Calculated properties

Task: estimate the PBEsol result for a neutral Bi self-interstitial in Bi3 Sb1 Sn3 (space group P-1) (28-atom simulation cell).
Answer: density of states within about 0.4 eV of the Fermi level 0.530 states/eV per atom

Q: What does PBEsol give for P substituting for O (5-fold site) in Cd2SnO4 (space group Pbam) (1 in 16) (remark: doubtful)?
A: The net spin moment of the cell is 0.500 μB and the largest spin moment on one atom is 0.150 μB.

Task: estimate the HSE06 result for Ag substituting for Mn (12-fold site) in antiperovskite Mn4N (space group Pm-3m) (1 in 32).
Answer: density of states within about 0.4 eV of the Fermi level 0.445 states/eV per atom, spin polarisation near the Fermi level -82.11 %, net spin moment of the cell 119.4 μB and largest spin moment on one atom 4.255 μB

Task: estimate the PBEsol result for a (110)-oriented surface of S4 V3 (space group C2/m) (9.2 Å thick layer) (remark: not the ground state).
Answer: magnetic moment 0.32 μB per atom

Task: estimate the r²SCAN result for a (110)-oriented surface of Mn1 V4 W3 (space group P4/mmm) (10.6 Å thick layer).
Answer: work function 4.80 eV

Task: estimate the HSE06 result for H on the O site (site 2 of 2) in Bi1 O8 V2 Y1 (space group I-4m2) (doped with 12.5% hydrogen).
Answer: lattice constant a 7.290 Å, lattice constant c 6.354 Å, mean distance from the doped site to its nearest neighbour 1.734 Å and change in volume per atom 2.216 %

Task: estimate the PBEsol result for a neutral Ga-on-As antisite in Ga2PAs (space group P-4m2) (32-atom cell, from the pure elements) (remark: doubtful).
Answer: formation energy 1.82 eV

Task: estimate the HSE06 result for As1 Cs2 F5 (space group I4mm).
Answer: calculated band gap 6.15 eV

Q: What does r²SCAN give for Cd2 Hg8 S3 Se1 Te6 (space group Pm)?
A: The mean distance from Se to its 4 nearest neighbours is 2.727 Å and the mean distance from S to its 4 nearest neighbours is 2.640 Å.

Q: What does r²SCAN give for the (001) surface of Bi3GaO6 (space group P21/c) (12.2 Å film) (remark: doubtful: the cells may differ in a second way, such as a distortion that only some of them made, so their differences needn't come from the stated change)?
A: The electron affinity is 2.49 eV.

Task: estimate the r²SCAN+rVV10 result for a neutral Ga-site vacancy in Fe4 Ga2 Ni1 (space group R-3m) (28-atom supercell, elemental reference states) (remark: doubtful: it includes the strain energy of another functional's geometry).
Answer: formation energy 2.47 eV

Q: What does PBEsol give for the (010) surface of Pd3Au4 (space group Immm) (9.8 Å film)?
A: The work function is 5.31 eV.

Task: estimate the PBEsol result for Au5 Ga2 Pb2 (space group C2/m).
Answer: formation energy -0.12 eV per atom

Q: What does PBEsol give for a neutral Ag-on-Mg antisite in Ag2 Au5 Mg1 (space group C2/m) (32-atom simulation cell)?
A: The density of states within about 0.4 eV of the Fermi level is 0.287 states/eV per atom.

Task: estimate the LDA result for Al3 Hf2 Ir1 (space group P63/mmc) (remark: doubtful: it includes the strain energy of another functional's geometry).
Answer: formation energy -0.71 eV per atom

Task: estimate the HSE03 result for Cu1 Ge2 La1 Rh1 (space group I-4m2).
Answer: calculated band gap 0.00 eV

Task: estimate the HSE06 result for a (110)-oriented surface of Ag2 Ge1 Hg1 S2 Se2 (space group Fmm2) (11.5 Å thick layer).
Answer: mean distance to the nearest neighbour 2.355 Å, distance between the film's outermost nuclei 12.29 Å and shortest distance between two atoms 2.162 Å

Task: estimate the r²SCAN+rVV10 result for a (111)-oriented surface of Al2 O1 Sc6 (space group Fm-3m) (15.2 Å thick layer).
Answer: density of states within about 0.2 eV of the Fermi level 1.107 states/eV per atom

Experiment gives WV2O6 (P42/mnm) a volume of 10.55 Å³/atom (diffraction).
Q: What does PET-OMat-S (machine-learned potential) give for inverse trirutile WV2O6?
A: The volume is 11.2 Å³ per atom.

Task: estimate the PBEsol result for a (100)-oriented surface of Al1 Au2 La1 Zn1 (space group I-4m2) (6.3 Å thick layer).
Answer: density of states within about 0.2 eV of the Fermi level 0.766 states/eV per atom

Q: What does revTPSS give for a (100)-oriented surface of Ge1 O2 (space group Pnma) (9.7 Å thick layer)?
A: The electron affinity is 4.00 eV.

Q: What does PBEsol give for Y substituting for Sc (site 3 of 3) in Sc3InN4 (space group Cmmm) (1 in 12)?
A: The calculated widest gap near the Fermi level is 0.651 eV and the calculated gap between filled and empty levels is 0.651 eV.

Task: estimate the HSE06 result for Ag on the Au site (14-fold site) in Au4 Ca3 Sc1 (space group P4/mmm) (substitution level 1/16).
Answer: substitution energy 0.92 eV

Q: What does optB88-vdW give for Nb substituting for Hf (15-fold site) in Hf3Se (space group Cmcm) (1 in 18) (remark: doubtful: it includes the strain energy of another functional's geometry)?
A: The substitution energy is 0.79 eV.

Task: estimate the PBEsol result for Cd4 Hg2 Mg1 Te8 Zn1 (space group P1).
Answer: hole mass (harmonic mean over directions) 0.113 m_e and energy of mixing from Cd2HgZnTe4 and Cd2HgMgTe4 in the Cm structure 0.649 meV/atom

Task: estimate the TM result for a neutral Fe-site vacancy in Ba1 Fe1 P1 (space group P4/nmm) (24-atom simulation cell).
Answer: density of states within about 0.4 eV of the Fermi level 0.832 states/eV per atom

Q: What does PBEsol+D3(BJ) give for P substituting for Se in Hg3Se2Cl2 (space group I213) (1 in 8) (remark: doubtful: it includes the strain energy of another functional's geometry)?
A: The substitution energy is 2.07 eV.

Q: What does optB88-vdW give for Zn on the Co site in Co8 Rh1 S8 (space group I4/mmm) (substitution level 1/16) (remark: doubtful: it includes the strain energy of another functional's geometry)?
A: The substitution energy is 1.07 eV.

Task: estimate the HSE03 result for a (111)-oriented surface of Cd3 Zr1 (space group Pm-3m) (7.5 Å thick layer).
Answer: work function 3.75 eV

Task: estimate the r²SCAN+rVV10 result for the (100) surface of Sr2Pd4P3 (space group I-4m2) (6.3 Å film).
Answer: work function 3.94 eV

Task: estimate the HSE06+D3(BJ) result for a neutral Ga-site vacancy (site 4 of 4) in Al4 Ga4 Se7 Te1 (space group P3m1) (48-atom simulation cell).
Answer: calculated widest gap near the Fermi level 0.878 eV and calculated gap between filled and empty levels 0.000 eV

Task: estimate the PBEsol result for Ag on the Ni site in Cr1 Ni1 Pt2 (space group I-4m2) (substitution level 1/8).
Answer: lattice constant a 3.732 Å, lattice constant c 7.702 Å, mean distance from the doped site to its 12 nearest neighbours 2.721 Å and change in volume per atom 1.571 %